First-principles data

EuMgPBr (R-3m)
functional: r2SCAN+U, with Eu²⁺ and U = 5 eV
position of the lowest empty 4f level by r2SCAN+U: 9.8 eV
position of the highest filled 4f level by r2SCAN+U: -0.5 eV

Cs2PbF6 (P-3m1)
functional: HSE
theoretical band gap: 5.94 eV

Ni4Se5 (C2221)
functional: r²SCAN
theoretical band gap: 0.00 eV

AuCd (P-3)
functional: r²SCAN
formation energy: -0.21 eV/atom
lab value: AuCd (Pm-3m): formation enthalpy -0.196 eV/atom

VO2 (P4/nmm)
functional: r2SCAN+U
formation energy: -2.34 eV/atom
lab value: V2O4 (monoclinic distorted rutile, P21/c): formation enthalpy -341.2 kcal/mol (298.15 K)

KAu3S2 (P-3m1)
functional: HSE
theoretical least direct gap: 2.59 eV

Rb2VCl4F (P4/mmm)
functional: r2SCAN+U
net magnetic moment: 0.00 μB/atom

ZnSO4 (F-43m)
functional: r²SCAN
formation energy: -1.47 eV/atom
lab value: ZnSO4 (phase not stated): formation enthalpy -982.8 kJ/mol (298 K, anhydrous)